{"formula": "ZrHI3", "sg": "Ima2", "xc": "DFT-HSE06", "theoretical energy gap [eV]": 2.8}
{"formula": "Sc2CrSbO8", "sg": "Cmmm", "xc": "DFT-HSE06", "theoretical energy gap [eV]": 1.6}
{"formula": "ScAg8Al4 intermetallic", "sg": "I4/mmm", "xc": "DFT-r2SCAN", "theoretical energy gap [eV]": 0.0}
{"formula": "HfSnSe3 (hafnium tin selenide)", "sg": "P2_1/m", "xc": "DFT-HSE06", "theoretical energy gap [eV]": 0.3}
{"formula": "CaCu2Au10", "sg": "Fmmm", "xc": "DFT-r2SCAN", "theoretical energy gap [eV]": 0.0}
{"formula": "C17H17N3OS", "sg": "P-1", "xc": "DFT-HSE06", "theoretical energy gap [eV]": 3.0}
{"formula": "Tl2Cr2GeS6", "sg": "C2/m", "xc": "DFT-HSE06", "theoretical energy gap [eV]": 1.4}
{"formula": "Ba2HfS4 (barium hafnium sulfide)", "sg": "I4/mmm", "xc": "GW (G₀W₀@r²SCAN)", "theoretical energy gap [eV]": 2.1}
{"formula": "Sr2CoIrO6 (strontium cobalt iridium oxide)", "sg": "P-1", "xc": "DFT-HSE06", "theoretical energy gap [eV]": 1.3}
{"formula": "C11H11NO6", "sg": "P-1", "xc": "DFT-HSE06", "theoretical energy gap [eV]": 3.9}
{"formula": "cubic CaTiO3", "sg": "Pm-3m", "xc": "DFT-HSE06", "theoretical energy gap [eV]": 3.4, "measured": "CaTiO3 (orthorhombic, Pnma): band gap 3.6 eV"}
{"formula": "TaICl3", "sg": "Immm", "xc": "DFT-HSE06", "theoretical energy gap [eV]": 2.1}
{"formula": "CeCr(AsO4)2", "sg": "P-3", "xc": "DFT-HSE06", "theoretical energy gap [eV]": 4.8}
{"formula": "BeSb2O6", "sg": "P4_2/mnm", "xc": "DFT-r2SCAN", "theoretical energy gap [eV]": 2.4}
{"formula": "Si5O(PO4)6", "sg": "R-3", "xc": "DFT-HSE06", "theoretical energy gap [eV]": 7.8}
{"formula": "KSrFeCmO6", "sg": "F-43m", "xc": "DFT-HSE06", "theoretical energy gap [eV]": 0.1}
{"formula": "Ti3SbTe3", "sg": "P63/m", "xc": "DFT-HSE06", "theoretical energy gap [eV]": 0.0}
{"formula": "LiSrSeI", "sg": "R-3m", "xc": "DFT-HSE06", "theoretical energy gap [eV]": 4.0}
{"formula": "Ca2YPt4Ge3 (calcium yttrium platinum germanide)", "sg": "P-4m2", "xc": "DFT-r2SCAN", "theoretical energy gap [eV]": 0.0}
{"formula": "Ca2CeZrN4 (calcium cerium zirconium nitride)", "sg": "P2/m", "xc": "DFT-HSE06", "theoretical energy gap [eV]": 1.7}
{"formula": "K3UBr6", "sg": "P21/c", "xc": "DFT-HSE06", "theoretical energy gap [eV]": 3.1}
{"formula": "LiCoGe (lithium cobalt germanide)", "sg": "P4/nmm", "xc": "DFT-HSE06", "theoretical energy gap [eV]": 0.0}
{"formula": "CsGdCr2O8 (cesium gadolinium chromium oxide)", "sg": "P-3m1", "xc": "DFT-r2SCAN", "theoretical energy gap [eV]": 3.0}
{"formula": "Bi2Ga4O9 (bismuth gallium oxide)", "sg": "Pbam", "xc": "DFT-HSE06", "theoretical energy gap [eV]": 4.2, "measured": "band gap 2.75 eV (powder)"}